First-principles data

According to SevenNet-0 (machine-learned potential), rhombohedral ScCuSe$_2$ in R$\bar{3}$m, no. 166 has a volume of 25.6 Å³/atom.

According to r²SCAN, K2Au2ZrTe4 in C222 (C222 order with 100% unlike pairs) has a volume of 33.0 Å³/atom.

At the PBEsol level, rhombohedral ordered In$_{0.4}$Ga$_{0.6}$P$_{0.6}$Sb$_{0.4}$ in R3m, no. 160 shows a volume of 25.5 Å³/atom.

At the MACE-MPA-0 (machine-learned potential) level, cubic Ti$_6$Ga$_2$N in Fm$\bar{3}$m, no. 225 shows a volume of 15.0 Å³/atom.

At the PBEsol level, orthorhombic WIr$_5$ in Amm2, no. 38 shows a volume of 14.3 Å³/atom.

At the HSE06 level, BaSrTi2O6 in Pmm2 shows a volume of 12.4 Å³/atom.

At the HSE06 level, c-boron nitride shows a volume of 5.8 Å³/atom. Measurements on it find a volume of 5.91 Å³/atom (diffraction).

According to r²SCAN, rhombohedral Ba$_2$IrAu in R3m, no. 160 ((0001) plane strained biaxially by +2.4%) has a volume of 40.2 Å³/atom.

At the LDA level, rhombohedral cadmium cyanamide in R$\bar{3}$m, no. 166 shows a volume of 12.6 Å³/atom. As measured, it has a volume of 13.10 Å³/atom (diffraction).

At the LDA level, monoclinic BaCa$_2$Ag$_3$O$_6$ in C2/m, no. 12 shows a volume of 13.8 Å³/atom.

At the LDA level, PdSi in P63/mmc (at 3 GPa) shows a volume of 14.8 Å³/atom. Measurements on PdSi (Pnma) at ambient pressure find a volume of 14.51 Å³/atom (diffraction).

At the HSE06 level, triclinic ordered Zn$_{0.3}$Hg$_{0.1}$Cd$_{0.6}$S$_{0.2}$Te$_{0.8}$ in P1, no. 1 shows a volume of 31.1 Å³/atom.

At the PET-OMat-S (machine-learned potential) level, tetragonal Co$_3$Mn$_2$Ru$_2$Ni in P$\bar{4}$m2, no. 115 shows a volume of 11.7 Å³/atom.

According to PET-OMAD-S (machine-learned potential), Sc3Zn4Si4 in Immm has a volume of 15.9 Å³/atom.

According to LDA, monoclinic C$_4$Te$_6$ in P2$_1$/c, no. 14 has a volume of 24.6 Å³/atom.

According to PBEsol, monoclinic Al$_2$Ti$_2$O$_7$ in C2/c, no. 15 has a volume of 11.8 Å³/atom.